r²SCAN+rVV10 gives TlAuSnS3 in P21/m an EFG V_zz (Au) of -48.4 ×10²¹ V/m², an Au-site field-gradient asymmetry parameter of 0.03, an absolute value of the nuclear quadrupole coupling constant of gold of 640 MHz and a highest NQR transition frequency for Au of 320 MHz. r²SCAN+SOC predicts that Eu2IBr3 in P63mc has a magnetic anisotropy energy density of 0.026 MJ/m³ and an E_MCA of 0.018 meV per magnetic atom. Experimentally, BaCO3 (Pnma) has a thermal conductivity of 2.3 W/(m K) (polycrystal, 99% dense, 308 K, steady state). r²SCAN predicts that BaCO3 in R3m (at 300 K) has a phonon thermal conductivity along the a axis of 3.5 W m⁻¹ K⁻¹, a b-direction phonon thermal conductivity k_ph of 3.5 W m⁻¹ K⁻¹ and a κ_L along c of 2.5 W m⁻¹ K⁻¹. r²SCAN+SOC gives SrSn4Te5 in Immm (remark: The undoped crystal's own electrons and holes change the coefficient by 10 μV/K or more up to 10¹⁸ per cm³ at 600 K and up to 10¹⁹ at 900 K, and the second set's often at heavier doping and lower temperature too. Those values hang on the gap, and on giving electrons and holes the same relaxation time. r2SCAN usually makes a gap too narrow. HSE06 gives these bands a gap of 0.48 eV) a thermopower S (undoped, b direction, 300 K) of 33 uV/K, a thermopower S (undoped, b direction, 600 K) of -27 uV/K and a thermopower S (undoped, b direction, 900 K) of -38 uV/K. r²SCAN gives gold-197 Mössbauer spectra of Ag3AuIn2 in Cmmm a quadrupole splitting (QS) at the Au site of -0.42 mm/s, an EFG V_zz (Au) of -3.86 ×10²¹ V/m² and an Au-site field-gradient asymmetry parameter of 0.42. r²SCAN+rVV10 and r²SCAN gives CuGaTeSe in I212121 a polaron mass for holes of 0.53 m₀. r²SCAN predicts that SrPtZn in Pnma has an EFG V_zz (Pt) of 15.3 ×10²¹ V/m² and a Pt-site field-gradient asymmetry parameter of 0.47. r²SCAN+SOC gives TiMnGa5 in P4/mmm a μ_orb of Mn (spins ∥ c) of 0.010 Bohr magnetons and a Mn orbital moment for magnetization along the a axis of 0.022 Bohr magnetons. r²SCAN+SOC predicts that Sr8Cu3In4N5 in Immm (remark: The undoped crystal's own electrons and holes change the coefficient by 10 μV/K or more up to 10²⁰ per cm³ at 300 K, up to 10²¹ at 600 K and up to 10²¹ at 900 K, and the second set's often at heavier doping and lower temperature too. Those values, of which some even have their sign reversed, hang on the overlap, and on giving electrons and holes the same relaxation time. r2SCAN can close a real gap) has a 300 K thermoelectric power (TEP) without doping of -10 uV/K, a 600 K thermoelectric power (TEP) without doping of -4 uV/K and a 900 K thermoelectric power (TEP) without doping of 8 uV/K. r²SCAN predicts that Cu5Zn2Si in I4/mmm has a hyperbolic bandwidth of 0.00 eV. r²SCAN+rVV10 predicts that Fd-3m YRh2(100) on I-42d SiO2(100) (remark: this method failed a lab check: work of separation) has a work of separation per unit area of 1.89 J/m2. r²SCAN+rVV10 gives the I41md niobium phosphide (001)/Cmcm BaPdS2(010) interface (remark: this method failed a lab check: work of separation) a work of separation per unit area of 0.54 J/m2. r²SCAN predicts that antimony-tellurium glass (11 at.% Sb and 89 at.% Te) has a static relative permittivity of 38.294. r²SCAN+rVV10 and r²SCAN gives BiIn2S4 in P4/nnc a polaron mass for holes of 3.7 m₀. r²SCAN+SOC gives Na2FeInO4 in P2/m a Fe orbital magnetic moment (spin quantization axis along b) of 0.016 Bohr magnetons and an iron orbital moment m_orb for the [1 0 −0.13] spin direction of 0.017 Bohr magnetons. HSE06+SOC gives holes in Cd4ZnO5 in R3m a Seebeck coefficient at 600 K and a carrier concentration of 1e+18 cm⁻³ of 726 uV/K, a Seebeck coefficient at 600 K and a carrier concentration of 1e+19 cm⁻³ of 528 uV/K, a Seebeck coefficient at 600 K and a carrier concentration of 1e+20 cm⁻³ of 332 uV/K and a Seebeck coefficient at 600 K and a carrier concentration of 1e+21 cm⁻³ of 158 uV/K.